First-principles data

| crystal | symmetry | case | theory | remark | result | lab value |
|---|---|---|---|---|---|---|
| TiN | Fm-3m | on the lattice of HfN | MACE-MPA-0 (machine-learned potential) | - | longitudinal speed of sound in a polycrystal 7.191 km/s; transverse speed of sound in a polycrystal 4.331 km/s; elastic Debye temperature 629.0 K | unstrained TiN (B1, Fm-3m): Debye temperature = 636 K (calorimetric, computed per mole of metal atoms, not per mole of all atoms, low-temperature specific heat); unstrained TiN (Fm-3m): longitudinal speed of sound = 9.4 km/s (Brillouin scattering), transverse speed of sound = 5.72 km/s (Brillouin scattering) |
| L12 ScGa3 | Pm-3m | - | r2SCAN | - | longitudinal speed of sound in a polycrystal 4.697 km/s; transverse speed of sound in a polycrystal 2.613 km/s; elastic Debye temperature 337.2 K | - |
| L12 Ag3Au | - | on the lattice of Ag3In | PET-OMAD-S (machine-learned potential) | - | longitudinal speed of sound in a polycrystal 3.266 km/s; transverse speed of sound in a polycrystal 1.606 km/s; elastic Debye temperature 205.8 K | - |
| wurtzite BP | - | - | rev-vdW-DF2 | - | longitudinal speed of sound in a polycrystal 11.32 km/s; transverse speed of sound in a polycrystal 7.395 km/s; elastic Debye temperature 1062 K | BP (F-43m): Debye temperature = 985 K |
| CdSn2Se2Te | C2/c | C2 order with 56% unlike pairs | rev-vdW-DF2 | - | longitudinal speed of sound in a polycrystal 3.403 km/s; transverse speed of sound in a polycrystal 1.904 km/s; elastic Debye temperature 205.8 K | - |
| fcc Mo | - | - | EAM (force field) | doubtful: the cell is unstable against strain in DFT | longitudinal speed of sound in a polycrystal 4.746 km/s; transverse speed of sound in a polycrystal 2.420 km/s; elastic Debye temperature 311.1 K | Mo (Im-3m): longitudinal speed of sound = 6475 m/s (293 K), transverse speed of sound = 3.348 km/s (sample density 10.09 g/cm3); Mo (b.c.c., Im-3m): Debye temperature = 377 K (298 K) |
| perovskite-type Mn4C | - | - | PET-OMat-S (machine-learned potential) | - | longitudinal speed of sound in a polycrystal 7.329 km/s; transverse speed of sound in a polycrystal 4.069 km/s; elastic Debye temperature 610.8 K | - |
| LiAg3Cl4 | P-43m | - | PET-OMat-S (machine-learned potential) | - | longitudinal speed of sound in a polycrystal 2.974 km/s; transverse speed of sound in a polycrystal 1.099 km/s; elastic Debye temperature 125.6 K | - |
| BaCaTi2O6 | R3m | - | rigid-ion Morse (force field) | doubtful | longitudinal speed of sound in a polycrystal 7.658 km/s; transverse speed of sound in a polycrystal 4.353 km/s; elastic Debye temperature 626.5 K | - |
| TiO | Pm-3m | - | PET-OMat-S (machine-learned potential) | - | longitudinal speed of sound in a polycrystal 8.967 km/s; transverse speed of sound in a polycrystal 5.146 km/s; elastic Debye temperature 759.4 K | TiO (phase not stated): Debye temperature = 410 K |
| TiBiO3 | Pm-3m | - | PET-OMat-S (machine-learned potential) | - | longitudinal speed of sound in a polycrystal 5.618 km/s; transverse speed of sound in a polycrystal 2.667 km/s; elastic Debye temperature 385.2 K | - |
| Al3PAs2 | Imm2 | - | LDA | - | longitudinal speed of sound in a polycrystal 6.422 km/s; transverse speed of sound in a polycrystal 3.652 km/s; elastic Debye temperature 434.6 K | - |
| ZrAl2 | Fd-3m | - | PET-MAD-S 1.6 (machine-learned potential) | - | longitudinal speed of sound in a polycrystal 7.260 km/s; transverse speed of sound in a polycrystal 4.637 km/s; elastic Debye temperature 585.2 K | - |
| cubic perovskite KBiO3 | Pm-3m | - | PET-OMat-S (machine-learned potential) | - | longitudinal speed of sound in a polycrystal 5.258 km/s; transverse speed of sound in a polycrystal 3.260 km/s; elastic Debye temperature 426.6 K | - |
| cubic perovskite SrNbO3 | - | on the lattice of BaNbO3 | SevenNet-l3i5 (machine-learned potential) | - | longitudinal speed of sound in a polycrystal 6.608 km/s; transverse speed of sound in a polycrystal 3.453 km/s; elastic Debye temperature 473.4 K | - |
| LaAg | Pm-3m | on the lattice of LaHg | PET-MAD-S 1.6 (machine-learned potential) | - | longitudinal speed of sound in a polycrystal 2.665 km/s; transverse speed of sound in a polycrystal 1.107 km/s; elastic Debye temperature 120.5 K | unstrained LaAg (cubic, Pm-3m): Debye temperature = 125 K (calorimetric) |
| rock-salt InN | Fm-3m | - | PBE | - | longitudinal speed of sound in a polycrystal 5.912 km/s; transverse speed of sound in a polycrystal 3.408 km/s; elastic Debye temperature 478.5 K | InN (P63mc): Debye temperature = 660 K (298 K) |
| L12 Ni3Pt | Pm-3m | - | EAM (force field) | - | longitudinal speed of sound in a polycrystal 4.757 km/s; transverse speed of sound in a polycrystal 2.283 km/s; elastic Debye temperature 339.0 K | - |
| YSn3 | Pm-3m | - | PET-MAD-S 1.6 (machine-learned potential) | - | longitudinal speed of sound in a polycrystal 3.112 km/s; transverse speed of sound in a polycrystal 1.177 km/s; elastic Debye temperature 134.3 K | Debye temperature = 210 K (calorimetric) |
| zinc-blende GaSb | - | - | r2SCAN | - | longitudinal speed of sound in a polycrystal 4.254 km/s; elastic Debye temperature 270.1 K | longitudinal speed of sound = 4.3 km/s, Debye temperature = 266 K |
| NiAl2 | Fm-3m | - | SevenNet-0 (machine-learned potential) | - | longitudinal speed of sound in a polycrystal 6.617 km/s; transverse speed of sound in a polycrystal 3.192 km/s; elastic Debye temperature 434.6 K | - |
| KYHf2O6 | Fm-3m | - | MACE-MPA-0 (machine-learned potential) | - | longitudinal speed of sound in a polycrystal 6.345 km/s; transverse speed of sound in a polycrystal 3.546 km/s; elastic Debye temperature 489.5 K | - |
| zinc-blende ZnO | - | - | vdW-DF-C09 | - | longitudinal speed of sound in a polycrystal 5.614 km/s; transverse speed of sound in a polycrystal 2.024 km/s; elastic Debye temperature 300.6 K | ZnO (P63mc): longitudinal speed of sound = 6.4 km/s (300 K), Debye temperature = 416 K; ZnO (wurtzite, P63mc): transverse speed of sound = 2945 m/s |
| HfPtGe | F-43m | on the lattice of TiPtGe | PET-OMat-S+D3(BJ) (machine-learned potential) | - | longitudinal speed of sound in a polycrystal 4.813 km/s; transverse speed of sound in a polycrystal 2.216 km/s; elastic Debye temperature 287.1 K | - |